Measurements on LiCl (Fm-3m) find a volume of 17.00 Å³/atom (diffraction). r2SCAN+rVV10 predicts that LiCl (space group P63mc) has a volume per atom of 20.1 Å^3/atom.

r2SCAN gives AgAl7W12O48 (space group No. 1) a volume per atom of 15.4 Å^3/atom.